DFT results

According to GGA-PBE, AlTi4N3 (P63/mmc) has an elastic stiffness constant C33 of 363 GPa, an elastic stiffness constant C44 of 157 GPa and an elastic stiffness constant C66 of 152 GPa. In the lab, Co (P63/mmc) shows a C33 of 358 GPa (hexagonal, 298 K), a C44 of 75.5 GPa (single crystal, 300 K) and a C66 of 71 GPa (hcp, 298 K). According to RPBE, hcp Co has an elastic stiffness constant C33 of 375 GPa, an elastic stiffness constant C44 of 87.9 GPa and an elastic stiffness constant C66 of 86.3 GPa. According to r2SCAN0, cubic BaZrO3 (Pm-3m) has an elastic stiffness constant C33 of 338 GPa, an elastic stiffness constant C44 of 97.8 GPa and an elastic stiffness constant C66 of 97.8 GPa. At the PBE0 level, perovskite NaOsO3 shows an elastic stiffness constant C33 of 286 GPa, an elastic stiffness constant C44 of 79.2 GPa and an elastic stiffness constant C66 of 83.1 GPa.